Computed values

- K1 Li1 O6 Ta2 [Cmmm, #65]: DFT (PBEsol) minimum optical phonon frequency ω_min at the Γ point (imaginary modes negative) -205.2 cm^-1
- wurtzite GaN [P63mc]: GFN1-xTB (tight binding) elastic tensor component C44 42.48 GPa, Voigt-Reuss-Hill Poisson ratio ν_VRH 0.270, Vickers hardness predicted by an empirical model 7.990 GPa, aggregate compressional wave velocity V_P 5.599 km s⁻¹, polycrystalline transverse sound velocity 3.141 km s⁻¹, Debye temperature derived from elastic moduli 443.0 K [experimental value: C44 = 105 GPa (single crystal, 300 K), Poisson's ratio = 0.23 (wurtzite), microindentation hardness = 10.2 GPa (wurtzite), longitudinal speed of sound = 7.799 km/s (single crystal, average of measured single-crystal elastic constants), transverse speed of sound = 4.444 km/s (single crystal, average of measured single-crystal elastic constants), Debye temperature = 600 K (298 K)]
- Li2 Nb1 O6 Ta1 [R-3, #148]: hybrid DFT (HSE06) theoretical VBM–CBM gap 4.2 eV
- Ba3 O9 Sn1 Ti2 [Cmmm, #65], -2.4% strain applied along the [100] axis: rigid-ion Morse (force field) atomic volume 13 Å3/atom